Simulation summary

| formula | symmetry | case | lab value | theory | remark | result |
|---|---|---|---|---|---|---|
| Ti3Sn2S5Se5 | P3m1 | under 6 GPa pressure | - | LDA | - | density of states within about 0.4 eV of the Fermi level 0.286 states/eV per atom |
| Co2AlSi2 | P-3m1 | - | - | rSCAN | - | density of states within about 0.2 eV of the Fermi level 0.284 states/eV per atom |
| As2O3 | P31c | under 5 GPa pressure | As2O3 (cubic, Fd-3m) at ambient pressure: density = 3.874 g/cm³ | r2SCAN | - | lattice constant a 7.396 Å; lattice constant c 5.469 Å; density 5.072 g/cm³; mean distance to the nearest neighbour 1.800 Å; shortest distance from O to its first shell of neighbours 1.791 Å; longest distance from O to its first shell of neighbours 1.858 Å |
| ZrSi3C4 | Amm2 | - | - | GFN1-xTB (tight binding) | - | bulk modulus 173 GPa |
| Rb2TlInTe2 | Pm | - | - | PBEsol+D3(BJ) | doubtful: it includes the strain energy of another functional's geometry | energy of formation -0.51 eV per atom |
| In2GaSb2As | P3m1 | - | - | PBEsol | without LO-TO splitting | top optical phonon 236 cm⁻¹ |
| Mg2NiO3 | Immm | - | - | PBEsol+U | - | net moment 0.00 μB per atom |
| LuSeF | Cmcm | - | - | PBEsol | - | mean lattice thermal conductivity at 300 K 3.526 W/(m K); mean lattice thermal conductivity at 300 K with a single isotope of each element 3.556 W/(m K) |
| Fr2Li3Br5 | C2/m | - | - | DD-RSH-CAM | - | computed band gap 7.30 eV |
| ZrGe2O6 | P-31m | +6.75% shear, axes [11-20] and [0001] | - | r2SCAN+D3(BJ)-ATM | - | energy relative to the unstrained cell 22.89 meV/atom; shear stress 10.48 GPa |
| dolomite CaMgC2O6 | - | under uniaxial strain of +1% in the [0001] direction | - | r2SCAN | - | mean transverse strain -0.218 % |
| PbCO2Cl | C2/m | - | a = 5.941, b = 5.871, c = 9.421 Å (powder X-ray diffraction, on the paper's own axes) | r2SCAN | - | lattice constant a 5.933 Å; lattice constant b 5.902 Å; lattice constant c 9.471 Å; density 5.769 g/cm³; mean distance to the nearest neighbour 1.857 Å; β of the conventional cell 95.62 ° |
| ScZrRuRh | F-43m | - | - | AM05 | - | density of states within about 0.2 eV of the Fermi level 0.351 states/eV per atom |
| VRuCoSi3 | R3m | -1% biaxial strain in the (0001) plane | - | r2SCAN+rVV10 | - | density of states within about 0.2 eV of the Fermi level 0.543 states/eV per atom; mean in-plane stress, positive in tension -3.398 GPa |
| HgGa2Se2Te2 | C2 | - | - | LDA | doubtful: it includes the strain energy of another functional's geometry | energy of formation -0.36 eV per atom |
| RbMg3ZnPAs2 | Pmm2 | - | - | PBEsol | - | shear modulus (Hill average) 12.66 GPa; Young's modulus (Hill average) 33.43 GPa; longitudinal speed of sound in a polycrystal 3.682 km/s |
| In6N2P2SbAs | P1 | - | - | HSE06 | - | density of states within about 0.4 eV of the Fermi level 0.038 states/eV per atom |
| MoPtZn | P4mm | - | - | MS1 | - | volume 14.6 Å³ per atom |
| ScIn2AlN4 | R-3m | (0001) biaxial strain, ε = +3.6% | - | LDA | - | energy relative to the unstrained cell 39.11 meV/atom; mean in-plane stress, positive in tension 15.24 GPa |
| LiPdIn2 | Fm-3m | - | - | PET-OMAD-S (machine-learned potential) | - | bulk modulus 78 GPa |
| Heusler TiCo2Al | Fm-3m | +2.4% biaxial strain in the (001) plane | - | EAM (force field) | - | volume 13.9 Å³ per atom |
| TaRhPb | F-43m | - | - | PET-OMat-S (machine-learned potential) | - | bulk modulus 158 GPa |
| InSbS3 | C2/m | (100) biaxial strain, ε = -1% | - | rVV10 | - | volume 25.0 Å³ per atom |
| Mg2Al2S2Se3 | P-3m1 | under uniaxial strain of -3% in the [1-100] direction | - | r2SCAN+D3(BJ) | - | energy relative to the unstrained cell 5.994 meV/atom; uniaxial stress, positive in tension -2.915 GPa |